| Compound | Space group | Case | Functional | Remark | Result | lab value |
|---|---|---|---|---|---|---|
| TaWTe<sub>4</sub> | - | freestanding sheet, biaxial in-plane strain ε = +1.5% | r²SCAN | - | calculated VBM–CBM gap 0.00 eV | - |
| SrPbCrNbO<sub>6</sub> | F-43m | - | MACE-MPA-0 (machine-learned potential) | without LO-TO splitting | highest Γ-point phonon frequency 787 cm⁻¹ | - |
| Ga<sub>2</sub>AlAs<sub>3</sub> | Imm2 | +4.5% biaxial (001) strain at constant perpendicular cell length | PET-OMat-S (machine-learned potential) | - | strain energy 38.40 meV atom⁻¹; average in-plane stress (σ<sub>xx</sub> + σ<sub>yy</sub>)/2 (tensile > 0) 5.216 GPa | - |
| GeSiC2 | P3m1 | - | GGA-PBEsol | - | average volume per atom 11.1 Å³/atom | - |
| Ge<sub>2</sub>Sn | P3m1 | -2.25% biaxial (0001) strain at constant perpendicular cell length | GGA-PBE | - | electronic DOS in a window of about ±0.4 eV centered on the Fermi energy 0.155 states/eV per atom; average in-plane stress (σ<sub>xx</sub> + σ<sub>yy</sub>)/2 (tensile > 0) -2.921 GPa | - |
| InGaAlP<sub>3</sub> | P3m1 | - | PET-MAD-S 1.6 (machine-learned potential) | - | C44 34.92 GPa; VRH Poisson's ratio 0.270; H<sub>V</sub> (empirical estimate) 6.041 GPa; v<sub>L</sub> (polycrystal) 5.771 km/s; aggregate shear-wave velocity V<sub>S</sub> 3.241 km/s; θ<sub>D</sub> from the mean sound velocity 382.5 K | - |
| ThRu<sub>2</sub>Ge<sub>2</sub> | I4/mmm | - | r²SCAN+rVV10 | - | average volume per atom 18.1 Å³/atom | - |
| SnGe<sub>5</sub>Si<sub>2</sub> | P3m1 | P3m1 chemical order, 20% hetero-pairs | LDA | - | calculated VBM–CBM gap 0.00 eV | - |
| silicon diselenide | Pa-3 | - | PBEsol+D3(BJ) | - | electronic DOS in a window of about ±0.4 eV centered on the Fermi energy 0.404 states/eV per atom | - |
| barium orthostannate | Pnma | - | GGA-PBEsol | - | mass density 5.843 g/cm3; average nearest-neighbor distance 2.117 Å; a-axis lattice constant 7.723 Å; lattice constant b 6.174 Å; c 10.90 Å; average nearest-neighbor distance at the 4-coordinate Sn site 1.960 Å | Ba2SnO4 (I4/mmm): density 6.4 g/cm³ (nanostructure, experimental, nanocrystalline powder, hydrostatic in toluene) |
| CoNi<sub>2</sub>Si<sub>6</sub> | I4/mmm | pressurized to 1.5 GPa | GGA-PBE | - | calculated VBM–CBM gap 0.00 eV | - |
| zinc-blende tin carbide | - | - | GGA-PBE | - | average volume per atom 16.9 Å³/atom | - |
| Na2Mn3AsO8 | R-3m | - | PBE+U | - | a-axis lattice constant 6.178 Å; c 15.11 Å | - |
| TiNbO<sub>4</sub> | I-4m2 | - | rSCAN | - | DOS at E<sub>F</sub> 0.464 states/eV per atom; spin polarisation in the vicinity of the Fermi level 76.94 %; largest local spin magnetic moment μ<sub>spin</sub> 0.419 Bohr magnetons | - |
| Heusler Ni<sub>2</sub>MnSi | - | - | revPBE | - | average volume per atom 11.9 Å³/atom | - |
| zinc indate | Pnma | pressurized to 3 GPa | SevenNet-0 (machine-learned potential) | - | average volume per atom 13.0 Å³/atom | - |
| zinc-blende aluminum phosphide | F-43m | - | GGA-PBE | - | static dielectric constant 10.4 | static permittivity 9.8 (compilation) |
| DyCo5Ni4Ge4 | I4/mcm, no. 140 | - | GGA-PBE | - | a-axis lattice constant 7.857 Å; c 11.79 Å | - |
| K<sub>2</sub>CuV<sub>2</sub>O<sub>7</sub> | P-42<sub>1</sub>m | - | PBE+U | - | largest local spin magnetic moment μ<sub>spin</sub> 0.570 Bohr magnetons | - |
| In<sub>2</sub>AlNSb<sub>2</sub> | I-4m2 | under biaxial strain of -2% in the (001) plane | GGA-PBEsol | - | a-axis lattice constant 4.039 Å; c 18.58 Å; mass density 5.633 g/cm3; average nearest-neighbor distance 2.436 Å; minimum first-shell distance around Al 2.610 Å; longest Al–neighbour distance in the first coordination sphere 2.610 Å | - |
| VGaO2F2 | C2/c | - | PBE+U | - | E<sub>form</sub> -2.58 eV/atom | - |
| Cs2AuBiBr6 | P4/mmm | - | SevenNet-l3i5 (machine-learned potential) | without LO-TO splitting | highest Γ-point phonon frequency 127 cm⁻¹ | - |
| Pd<sub>2</sub>Ni<sub>2</sub>SiGe<sub>3</sub> | Pm | - | PET-OMat-S (machine-learned potential) | without LO-TO splitting | highest Γ-point phonon frequency 375 cm⁻¹ | - |
| WNbC<sub>2</sub> | P4/mmm | lattice fixed to that of TaNbC<sub>2</sub> | PET-OMat-S (machine-learned potential) | - | C44 122.0 GPa; VRH Poisson's ratio 0.267; v<sub>L</sub> (polycrystal) 6.488 km/s; aggregate shear-wave velocity V<sub>S</sub> 3.659 km/s; θ<sub>D</sub> from the mean sound velocity 539.6 K | - |